Simulation summary

Formula  Symmetry  Theory  Remark  Result  expt.
SrBr2  Pmn21  r²SCAN  without LO-TO splitting  ω<sub>max</sub>(Γ) 142 cm-1  -
antifluorite Na2S  Fm-3m  r²SCAN  -  cell volume per atom 23.0 Å³ per atom  volume 23.39 Å³/atom (diffraction)
orthorhombic sodium bismuth titanate  Pmm2, #25  r²SCAN, at 0 K, by one route  -  spontaneous electric polarisation (P<sub>s</sub>) 114.6 μC/cm2  Bi0.5Na0.5TiO3 (alloy, rhombohedral perovskite, R3c): spontaneous polarisation 40 μC/cm² (298 K, approximate)
KCuTe2  P4/nmm  r²SCAN+rVV10  -  ρ<sub>calc</sub> 5.18 g/cc; energy of cohesion 3.08 eV atom⁻¹; DOS(E<sub>F</sub>) 0.43 per eV per atom  -